Simulation summary

formula  symmetry  case  observed  functional  remark  theoretical band gap [eV]
ordered InI₀.₅Br₀.₅  Amm2  periodic 1/1 multilayer  -  GGA-PBE  -  0.84
Fe₂CoNi  P4/mmm  -  -  GGA-PBE  -  0.00
ZrS₂ (zirconium disulphide)  -  nanosheet, bilayer, 0° twist, S atop S  -  optB88-vdW  -  1.10
PbMgSe₂  P6₃mc  -  -  r²SCAN  -  1.53
ordered W₀.₅Mo₀.₅Se₂  P6̄m2  -  W0.5Mo0.5Se2 (monolayer, P63/mmc): optical gap = 1.65 eV (monolayer, 12 K, photoluminescence)  HSE06@PBE  -  1.20
HfSeS  P3m1  1 + 1 superlattice  -  HSE06@PBE  -  1.35
HfZrTi2O8  P2  1 + 1 superlattice  -  HSE  -  4.37
Ruddlesden–Popper Li₂SrTa₂O₇  I4/mmm  -  band gap = 3.9 eV (powder, diffuse reflectance)  PBE0@PBE  -  4.70
ordered Cs₀.₅Rb₀.₅O  Pmmn  periodic 1/1 multilayer  -  HSE06@PBE  -  3.51
InGaO₃ II  -  -  InGaO3 (β-Ga2O3 type, C2/m): band gap = 3.3 eV (approximate)  GGA-PBEsol  -  1.49
NbWSe₂Te₂  P3m1  -  -  PBE+D3(BJ)  -  0.00
AsSI (arsenic sulfoiodide)  Pnma  -  -  r²SCAN+D3(BJ)  -  1.56
ordered In₀.₅Ga₀.₅Sb  P3m1  -  In0.5Ga0.5Sb (alloy, F-43m): band gap = 0.43 eV  r²SCAN+rVV10  -  0.00
WAlN₂  P3m1  -  -  r²SCAN  -  0.00
CoFe  P-6m2  -  CoFe (phase not stated): band gap = 0 eV (metallic, no gap)  GGA-PBE  -  0.00
Al2SeS  -  sheet  -  HSE  -  2.87
FeNiB₂  Pmn2₁  -  -  AM05  -  0.00
NaAgCl₂  P4/mmm  periodic 1/1 multilayer  -  HSE06@PBE  -  2.80
Zr2S2SeTe  Cm  -  -  r²SCAN  -  0.00
CaMg2Bi2  P-3m1  -  -  GW (G0W0@PBE)  -  1.08
PbCl₂ (lead dichloride)  -  nanosheet  -  rev-vdW-DF2  -  3.06
ordered Al₀.₅Ga₀.₅Sb₀.₂₅As₀.₇₅  P3m1  periodic 2/2 multilayer  -  B3PW91  -  0.86
FePt2Cu  P4/mmm  -  -  GGA-PBEsol  not the ground state  0.00
ordered In₀.₅Ga₀.₅Se₀.₅S₀.₅  Pm  periodic 1/1 multilayer  -  GGA-PBE  -  0.83
ordered In₀.₅Ga₀.₅Se  -  nanosheet, bilayer, parallel stacking, Se over Ga  -  r²SCAN+D3(BJ)  -  1.37
ordered Sn₀.₇₅Si₀.₂₅  P4̄m2  -  -  MS2  doubtful: so small a gap may close between the k-points  0.04
ordered CdPbS₀.₅Se₀.₅Te  Pm  periodic 1/1 multilayer  -  DFT-LDA  -  0.20
ordered NiSi₀.₂₅Ge₀.₇₅  Pm  -  -  WC  -  0.00
Cs2Cd2Br3Cl3  R-3m  1 + 1 superlattice  -  PBEsol+D3(BJ)  -  0.90
ZnSiS₃  Cc  -  -  HSE06@PBE  -  3.56
BaSrCa2N2Cl2  R3m  1 + 1 superlattice  -  PBE+D3(BJ)  -  1.64
1T-HfS2  P-3m1  -  band gap = 2.0 eV (1T layered)  PBE0@PBE  doubtful: the step to a band edge, which was taken from another method's bands, may not hold here  2.38